First-principles data

Compound  Symmetry  Method  Volume per atom [A^3/atom]  experiment
tetragonal Li2VF6  #136  DFT-r2SCAN  10.3  -
monoclinic Be2Pb2AsP3  #5  r2SCAN+rVV10  21.3  -
monoclinic Cu2ZnSiSe2S2  #7  DFT-r2SCAN  19.5  -
TbGaO3  Pnma  DFT-r2SCAN  11.0  -
tetragonal BaCaMg  #139  DFT-r2SCAN  45.4  -
monoclinic ScZrCoSi2  #12  DFT-r2SCAN  15.9  -
orthorhombic BaSrAuN  #63  DFT-r2SCAN  25.5  -
tetragonal Cu2CdO4  #88  DFT-r2SCAN  10.7  -
Zr6AuBi2  P-62m  DFT-r2SCAN  23.1  -
Rb2SeCl6  Fm-3m  DFT-r2SCAN  28.4  volume = 27.59 Å³/atom (diffraction)
orthorhombic SrP6N12H4  #42  r2SCAN+rVV10  10.6  -
rhombohedral K2PbBe2F8  #166  r2SCAN+rVV10  13.0  volume = 13.55 Å³/atom (diffraction)
orthorhombic Nd3NS3  #62  r2SCAN+rVV10  22.9  -
orthorhombic Th3Au  #63  r2SCAN+rVV10  29.2  -
tetragonal Ag2ZnGeTe4  #82  DFT-r2SCAN  30.5  -
monoclinic SiSb  #12  r2SCAN+D4  28.3  -
Hg3ZnS4  P-43m  r2SCAN+rVV10  23.9  -
tetragonal NaInTe2  #140  r2SCAN+rVV10  30.8  volume = 31.53 Å³/atom (diffraction)
Gd2ZrO5  Pnma  DFT-r2SCAN  14.8  -
orthorhombic Fe3Al2Si4  #63  DFT-r2SCAN  12.2  volume = 12.81 Å³/atom (293 K, diffraction)
orthorhombic SrAlO(BO3)  #66  DFT-r2SCAN  14.2  -
Ni-diopside (CaNiSi2O6)  -  r2SCAN+U  10.9  volume = 10.88 Å³/atom (diffraction)
tetragonal Be2TeSe  #115  r2SCAN+rVV10  19.7  -
trigonal Ca2Al2S5  #164  r2SCAN+rVV10  22.3  -